Calculated properties

Ni4Al2Si5Ge (space group P1); SevenNet-l3i5 (machine-learned potential); bulk modulus 144 GPa
Li2SiTeSe2 (space group Cmc21); GGA-PBEsol; bulk modulus 29 GPa
RhPdCuIn (space group F-43m); GGA-PBEsol; bulk modulus 178 GPa
MgAg2Cu (space group I-4m2); EAM (force field); bulk modulus 100 GPa
Zn2SiGeP4 (space group I-4); HSE; bulk modulus 87 GPa
CaC6 (space group P63/mmc); HSE; bulk modulus 161 GPa; vs observed: CaC6 (rhombohedral, R-3m): bulk modulus 119 GPa (300 K, synchrotron x-ray diffraction in diamond-anvil cell)
Ga4NAs2Sb (space group I-42m); GGA-PBEsol; bulk modulus 81 GPa
FePd6Au5 (space group Cmmm); SevenNet-0 (machine-learned potential); bulk modulus 152 GPa
Zr3PdHg4 (space group I4/mmm); MACE-MPA-0 (machine-learned potential); bulk modulus 88 GPa
Zr8Au (space group I4/mmm); EAM (force field); bulk modulus 95 GPa
Hf2AgS4 (space group Fd-3m); HISS; bulk modulus 86 GPa
Ag2HgGeS2Se2 (space group Fmm2); PET-MAD-S 1.6 (machine-learned potential); bulk modulus 51 GPa
CdHgZn2Te4 (space group I-4); DFT-LDA; bulk modulus 52 GPa
FeCo5Pd (space group R3m); MACE-MPA-0 (machine-learned potential); bulk modulus 174 GPa
Hf3N (space group P6322); GGA-PBEsol; bulk modulus 163 GPa
ZnGeN2 (space group R3m); PET-MAD-S 1.6 (machine-learned potential); bulk modulus 160 GPa